1. HfSnPtSe6 (space group #146), biaxially strained by +1.2% in the (0001) plane: r2SCAN+rVV10 energy relative to the unstrained cell 2.645 meV/atom, mean in-plane stress, positive in tension 1.402 GPa
2. RbScC2S6 (space group #148): r2SCAN meta-GGA highest zone-centre vibration of the computed cell 897.8 cm⁻¹
3. LaSi2NbO8 (space group I-4): DFT (PBEsol) volume 11 Å³ per atom
4. Cr2InB (space group P63/mmc): mBEEF formation energy 0.2 eV per atom
5. Nb6VAl (space group #200): r2SCAN meta-GGA density of states within about 0.2 eV of the Fermi level 0.999 states/eV per atom
6. MoVAl6 (space group #123): PET-MAD-S 1.6 (machine-learned potential) formation energy -0.3 eV per atom
7. niobium metal (Nb) (space group #70), (010)-plane biaxial strain: +1.5%, cell clamped out of plane: DFT (PBEsol) lowest optical phonon at the zone centre (negative if imaginary) 39.56 cm⁻¹
8. ZrSnTe (space group P4/nmm): PET-OMat-S (machine-learned potential) formation energy -0.7 eV per atom
9. cadmium(II) sulfide (CdS) (space group #136): DFT-LDA volume 25 Å³ per atom; vs experimental value: CdS (F-43m): volume = 24.81 Å³/atom (diffraction)
10. Ba3CdN2O (space group #123): OFR2 (remark: doubtful: it includes the strain energy of another functional's geometry) formation energy -1.1 eV per atom
11. La7In (space group Fm-3m): r2SCAN meta-GGA formation energy -0.2 eV per atom
12. Sr6PtAg (space group #38): r2SCAN meta-GGA lowest optical phonon at the zone centre (negative if imaginary) 29.08 cm⁻¹